Computed values

compound	space group	system	theory	remark	result	measured
AgCu₂B	R3m	at the lattice parameters of Pd₂AgB	DFT-PBEsol	-	density of states within about 0.2 eV of the Fermi level 0.345 states/eV per atom; mean Fermi velocity 6.547 10⁵ m/s; Drude plasma energy (mean over directions) 6.296 eV; Drude plasma energy (in the basal plane) 6.365 eV; Drude plasma energy (along c) 6.155 eV; resistivity times mean free path, ρλ (mean over directions) 10.35 10⁻¹⁶ Ω m²	-
Ga₄PtZn₃	P4/mmm	-	DFT-HSE06	-	density of states within about 0.2 eV of the Fermi level 0.320 states/eV per atom	-
Ta₂VB₂	P4/mbm	at the lattice parameters of VMo₂B₂	HISS+SOC	-	density of states within about 0.2 eV of the Fermi level 0.226 states/eV per atom	-
Sc2Pd2LiAu	Amm2	-	DFT-PBEsol	-	density of states within about 0.2 eV of the Fermi level 0.656 states/eV per atom; shear modulus (Hill average) 33.09 GPa; Young's modulus (Hill average) 89.94 GPa; Poisson's ratio (Hill average) 0.359; longitudinal speed of sound in a polycrystal 4.244 km/s; transverse speed of sound in a polycrystal 1.990 km/s	-
In₂TaTi	P4/mmm	-	DFT-HSE06	-	density of states within about 0.2 eV of the Fermi level 0.390 states/eV per atom	-
TiNiCuSi2	I-4m2	-	TM	-	density of states within about 0.2 eV of the Fermi level 0.375 states/eV per atom	-
ZnRh₂Hf	P4/mmm	-	DFT-r2SCAN	-	density of states within about 0.2 eV of the Fermi level 0.142 states/eV per atom; Drude plasma energy (mean over directions) 2.920 eV; Drude plasma energy (in the basal plane) 2.836 eV; Drude plasma energy (along c) 3.081 eV; resistivity times mean free path, ρλ (mean over directions) 37.81 10⁻¹⁶ Ω m²; resistivity times mean free path, ρλ (in the basal plane) 41.10 10⁻¹⁶ Ω m²	-
cubic TaC	-	-	DFT (LDA)	-	density of states within about 0.2 eV of the Fermi level 0.308 states/eV per atom; mean Fermi velocity 9.577 10⁵ m/s; Drude plasma energy (mean over directions) 8.335 eV; resistivity times mean free path, ρλ (mean over directions) 6.871 10⁻¹⁶ Ω m²	plasma energy = 7.9 eV (fit to optical phase data)
Ca6InGaO2	Fm-3m	at 1 GPa	DFT-PBEsol	-	density of states within about 0.2 eV of the Fermi level 0.740 states/eV per atom	-
GdTi2Mn3	P4/mmm	-	r2SCAN+SOC	not the ground state; doubtful	density of states within about 0.2 eV of the Fermi level 1.040 states/eV per atom; largest spin moment on one atom 6.707 μB; largest orbital moment on one atom, in size 0.006 μB	-
Al₃NiCo₂	C2/m	-	DFT-r2SCAN	-	density of states within about 0.2 eV of the Fermi level 0.431 states/eV per atom	-
IrZrBa	P4/nmm	-	r2SCAN+SOC	-	density of states within about 0.2 eV of the Fermi level 0.921 states/eV per atom	-
rhombohedral Sb	R-3m	+3% biaxial strain in the (10-10) plane, other dimensions held	HSE12s	-	density of states within about 0.2 eV of the Fermi level 0.049 states/eV per atom; energy relative to the unstrained cell 14.07 meV/atom; mean in-plane stress, positive in tension 2.274 GPa	-
1T-TaS₂	P3̄m1	ε_[112̄0] = +3.6%, uniaxial	vdW-DF3-opt1	-	density of states within about 0.2 eV of the Fermi level 0.540 states/eV per atom; mean Fermi velocity 5.043 10⁵ m/s; energy relative to the unstrained cell 11.02 meV/atom; uniaxial stress, positive in tension 5.162 GPa	-
Pd₃Sc₂Mg	P4/mmm	P = 2.5 GPa	AM05	doubtful	density of states within about 0.2 eV of the Fermi level 0.486 states/eV per atom	-
Ti2CN	Pnnm	on the lattice of Zr2CN	DFT-PBEsol	-	density of states within about 0.2 eV of the Fermi level 0.431 states/eV per atom	-